Simulation summary

QSGW predicts that rock-salt SrO (space group Fm-3m) has a calculated lowest direct band-gap energy E_dir of 6.676 eV. In experiments on it, the smallest direct gap is 5.79 eV (NaCl structure, 2 K, at X).
HSE06+D3(BJ) predicts that selenium (space group C2221) (uniaxial strain ∥ [100]: -0.5%) has a calculated lowest direct band-gap energy E_dir of 2.041 eV. Experimentally, unstrained Se (P3221) has a smallest direct gap of 1.95 eV (at an unstated temperature).
r²SCANh predicts that C18H14O2Se2 (space group P-1) (lattice fixed to that of C18H14O2S2) has a calculated lowest direct band-gap energy E_dir of 1.732 eV.
GW (G0W0 from HSE06) gives NaLiWO4 (space group I-4) a calculated lowest direct band-gap energy E_dir of 8.070 eV.
GW (G0W0 from HSE06) gives tetragonal CaTiO3 (space group I4/mcm) (+0.75% uniaxial strain along [110]) a calculated lowest direct band-gap energy E_dir of 4.373 eV. Measurements on unstrained CaTiO3 (orthorhombic perovskite, Pnma) find a smallest direct gap of 3.5 eV (Gamma-Gamma, approximate).
HSE predicts that Hg3BeS4 (space group Amm2) has a calculated lowest direct band-gap energy E_dir of 1.206 eV.
mBJ predicts that HfSiO4 (space group Cmmm) (on the lattice of TiSiO4) has a calculated lowest direct band-gap energy E_dir of 3.467 eV.
sX-LDA predicts that CN2OSe2 (space group P212121) (at a pressure of 2 GPa) has a calculated lowest direct band-gap energy E_dir of 1.379 eV.
GGA-PBEsol predicts that LiInSi (space group F-43m) (remark: doubtful: the gap is so narrow that the bands may be crossed or inverted) has a calculated lowest direct band-gap energy E_dir of 0.609 eV.
HSE predicts that Ba4Zn2PNAs2 (space group Pm) (biaxially strained by -1.5% in the (001) plane) has a calculated lowest direct band-gap energy E_dir of 1.115 eV.
rev-vdW-DF2 predicts that ScSCl (space group R3m) has a calculated lowest direct band-gap energy E_dir of 2.638 eV.
r²SCAN gives Mg3STe2 (space group Imm2) a calculated lowest direct band-gap energy E_dir of 2.703 eV.